Benchmark for BiF3 (Pnma)

Formation energy. Calculations give -2.671 eV/atom with r2SCAN+rVV10, -2.497 eV/atom with DFT (LDA), -2.612 eV/atom with DFT-r2SCAN, -2.645 eV/atom with r2SCAN+D4, -2.491 eV/atom with PBE+D3(BJ), -2.454 eV/atom with DFT-PBE, -2.464 eV/atom with SevenNet-0+D3(BJ) (machine-learned potential) and -2.424 eV/atom with DFT-PBEsol. Measurements give -899.6 kJ/mol, or -2.331 eV/atom (formation enthalpy, solution calorimetry).